monoclinic ordered Sn0.25Si0.75O2 in P2/m, no. 10 was studied in HISS, where its calculated minimum direct band gap equals 6.374 eV.
thortveitite-type indium disilicate (uniaxially strained by -2.4% along [010], zero transverse strain) was studied in GW (G₀W₀@r2SCAN), where its calculated minimum direct band gap equals 5.606 eV.
Cs3SO4Br in P-43m was studied in DD-RSH-CAM, where its calculated minimum direct band gap equals 8.042 eV.
Within RS-DDH, tetragonal silver aluminum selenide in P-4m2, no. 115 ((001)-plane biaxial strain: +0.75%) is found to have a calculated minimum direct band gap of 1.742 eV. In the lab, unstrained AgAlSe2 (I-42d) shows a band gap of 2.55 eV.
tetragonal Ga2Al2B3Sb7 in I-4m2, no. 119 was studied in r²SCAN, where its calculated minimum direct band gap equals 0.177 eV.
rhombohedral Ba2La4SO7 in R3m, no. 160 ((0001)-plane biaxial strain: +3%) was studied in DD-RSH-CAM, where its calculated minimum direct band gap equals 5.639 eV.
monoclinic CaLuLiS3 in C2/m, no. 12 was studied in GGA-PBEsol, where its calculated minimum direct band gap equals 1.675 eV.
Within DD-RSH-CAM, rhombohedral BSiAsN4 in R3, no. 146 is found to have a calculated minimum direct band gap of 7.092 eV.
GeSi3 in Cmcm (-1.5% biaxial strain in the (001) plane) was studied in DFT-LDA, where its calculated minimum direct band gap equals 0.230 eV.
orthorhombic Ga3AlBP5 in Imm2, no. 44 was studied in GGA-PBEsol, where its calculated minimum direct band gap equals 0.556 eV.
Within HSE, SnGeSeTe in R3m (at 0.5 GPa) is found to have a calculated minimum direct band gap of 0.664 eV.
orthorhombic magnesium titanate in Cmcm, no. 63 was studied in HSE, where its calculated minimum direct band gap equals 3.823 eV. In the lab, MgTiO3 (geikielite, R-3) shows a band gap of 3.7 eV.
Within r2SCANh+SOC, rhombohedral In4AlAsBi4 in R3m, no. 160 (remark: doubtful: the gap is so narrow that the bands may be crossed or inverted) is found to have a calculated minimum direct band gap of 0.207 eV.
Within HSE, tetragonal K2AlH5 in P4/mmm, no. 123 is found to have a calculated minimum direct band gap of 3.707 eV.
orthorhombic ordered Cd0.75Zn0.25Se in Amm2, no. 38 ([010]–[100] shear strain: +3.6%) was studied in r2SCANh, where its calculated minimum direct band gap equals 1.624 eV, its elastic strain energy equals 1.156 meV per atom and its shear stress equals 0.380 GPa.
Within HSE, B4N2PAs in R3m is found to have a calculated minimum direct band gap of 1.599 eV.
Within HISS, trigonal PbSi5C6 in P31m, no. 157 is found to have a calculated minimum direct band gap of 3.914 eV.
Within B1WC, rhombohedral MgZrN2 in R-3m, no. 166 is found to have a calculated minimum direct band gap of 3.259 eV.
rhombohedral thallium hexafluoroantimonate in R-3m, no. 166 ([1-100]–[11-20] shear strain: +4.5%) was studied in HSE, where its calculated minimum direct band gap equals 5.769 eV.
trigonal Li2BaTe2 in P-3m1, no. 164 was studied in HSE, where its calculated minimum direct band gap equals 3.350 eV.
Within HSE, tetragonal bismuth oxyselenide in I4/mmm, no. 139 (under biaxial strain of +3% in the (110) plane, other dimensions fixed) is found to have a calculated minimum direct band gap of 1.778 eV, an elastic strain energy of 18.38 meV per atom and an average in-plane normal stress (+ tensile, − compressive) of 5.184 GPa.
SnS in P63mc was studied in HISS, where its calculated minimum direct band gap equals 0.921 eV. Measurements on SnS (orthorhombic, Pnma) find a smallest direct gap of 1.3 eV (bulk).
Within HSE, orthorhombic MgZn3S2Se2 in Cmm2, no. 35 is found to have a calculated minimum direct band gap of 2.938 eV.
Within BEEF-vdW, orthorhombic strontium carbonate in Imm2, no. 44 is found to have a calculated minimum direct band gap of 4.912 eV.